Calculated properties

ordered Hg₀.₂Cd₀.₈Se in P3m1
functional: r2SCAN+rVV10
volume: 28.5 Å³/atom

Cd5OS4 in I-4m2
functional: r2SCAN+rVV10
volume: 22.8 Å³/atom

Ta4SiTe4 in Pbam
functional: r2SCAN+rVV10
volume: 26.2 Å³/atom
observed: volume = 25.67 Å³/atom (diffraction)

Y₄As₃ in I4̄3d
functional: revTPSS
volume: 23.2 Å³/atom

AgBi3Ge6O18 in P1
functional: r²SCAN
volume: 15.0 Å³/atom

HfNi4Pd in F-43m
functional: r²SCAN
volume: 12.6 Å³/atom

Sr₃Cu₂Sc₂O₅S₂ in I4/mmm
functional: HSE06
volume: 15.4 Å³/atom
observed: volume = 15.42 Å³/atom (diffraction)

Cd₈InAl₇Sb₈Te₈ in P1
functional: HSEsol
volume: 31.4 Å³/atom

Rb₂SiSeS₂ in P1̄
functional: r2SCAN+rVV10
volume: 30.5 Å³/atom

Ni₂Si in Pnma
functional: r²SCAN
volume: 10.7 Å³/atom
observed: volume = 10.87 Å³/atom (diffraction)

CuHg2InSe4 in Pmn21
functional: r²SCAN
volume: 26.9 Å³/atom

HgCd5O6 in C2/m
functional: r2SCANh
volume: 13.1 Å³/atom

Ni6InTe2 in I4mm
functional: r²SCAN
volume: 15.1 Å³/atom

PuCu₆Ga₆ in Immm
functional: r²SCAN
volume: 14.4 Å³/atom

cubic Laves phase HfCr₂, no spin
functional: r²SCAN
volume: 14.6 Å³/atom

Ca₆SnO₈ in Fm3̄m
functional: HSE06
volume: 14.4 Å³/atom

Ti₂CuSi₄ in Cmcm
functional: r²SCAN
volume: 13.8 Å³/atom

Pt₂Se in Pnma
functional: r²SCAN
volume: 18.4 Å³/atom

Sr₃Pt₂Ga in Cmcm
functional: r²SCAN
volume: 28.2 Å³/atom

SiSe in Cmc2₁
functional: rev-vdW-DF2
volume: 24.3 Å³/atom

Ti₃SbH in Pm3̄m
functional: r²SCAN
volume: 14.3 Å³/atom

MgZrN₂ in I4₁/amd
functional: r²SCAN
volume: 11.4 Å³/atom

Zr₂AuSb₃ in P4̄m2
functional: r²SCAN
volume: 23.1 Å³/atom

Ca₈Mn₈AlSi₇O₃₂ in P1
functional: HSE06
volume: 12.8 Å³/atom